Simulation summary

Al$_4$C$_2$Si (R$\bar{3}$m, no. 166) by PET-OMAD-S (machine-learned potential) -> bulk modulus B 120 GPa
BiSbSeTe$_2$ (R3m, no. 160) by PET-OMat-S+D3(BJ) (machine-learned potential) -> bulk modulus B 44 GPa
MgCdZn2S4 (R3m) by PET-OMAD-S (machine-learned potential) -> bulk modulus B 65 GPa
CuNi$_2$Ru$_2$ (C2/m, no. 12) by PET-OMat-S (machine-learned potential) -> bulk modulus B 204 GPa
Nb3As3IBr2 (Cm) by MACE-MPA-0 (machine-learned potential) -> bulk modulus B 14 GPa
KO$_3$RbSn$_2$ (R$\bar{3}$m, no. 166) by LDA -> bulk modulus B 37 GPa
ordered Cs$_{0.5}$Rb$_{0.5}$O$_3$Cl (R3m, no. 160) by MACE-MPA-0 (machine-learned potential) -> bulk modulus B 14 GPa
TaMoN2 (P3m1) by PET-OMAD-S (machine-learned potential) -> bulk modulus B 332 GPa
InAlS3 (R32) by PET-MAD-S 1.6+D3(BJ) (machine-learned potential) -> bulk modulus B 95 GPa
ordered In$_{0.75}$Ga$_{0.25}$Sb (P$\bar{4}$3m, no. 215) by PET-MAD-S 1.6 (machine-learned potential) -> bulk modulus B 44 GPa
Cl$_3$RbZn (P6$_3$/mmc, no. 194) by optB88-vdW -> bulk modulus B 24 GPa
GeNiPdSi (Pmn2$_1$, no. 31) by PBE -> bulk modulus B 139 GPa
ordered Ge$_{0.5}$SiSn$_{0.5}$C (P3m1, no. 156) by SevenNet-0 (machine-learned potential) -> bulk modulus B 101 GPa
SbScSe$_2$Te (R3m, no. 160) by PBE+D3(BJ) -> bulk modulus B 40 GPa
CoNiPt (P3m1, no. 156) by SevenNet-l3i5 (machine-learned potential) -> bulk modulus B 172 GPa
As$_3$Ga$_4$In$_2$N$_3$ (Cm, no. 8) by PET-OMat-S (machine-learned potential) -> bulk modulus B 82 GPa
YNiRh4 (Cmmm) by SevenNet-l3i5 (machine-learned potential) -> bulk modulus B 181 GPa
rock-salt zinc oxide (Fm$\bar{3}$m, no. 225) by r2SCAN -> bulk modulus B 193 GPa [measured: bulk modulus 194 GPa (powder, 300 K, high-pressure X-ray diffraction)]
B1 lutetium monosulfide by PBE -> bulk modulus B 102 GPa
Cu$_2$O$_5$Se (C2/m, no. 12) by MACE-MPA-0 (machine-learned potential) -> bulk modulus B 61 GPa
Al$_3$FeNi$_2$ (P$\bar{3}$m1, no. 164) by PBEsol -> bulk modulus B 179 GPa
niobium by r2SCAN -> bulk modulus B 175 GPa [measured: bulk modulus 170.3 GPa (bcc)]
AlAs$_4$Ga$_5$P$_2$ (P1, no. 1) by PET-OMat-S (machine-learned potential) -> bulk modulus B 65 GPa
Mg2SnS3 (Immm) by SevenNet-l3i5 (machine-learned potential) -> bulk modulus B 59 GPa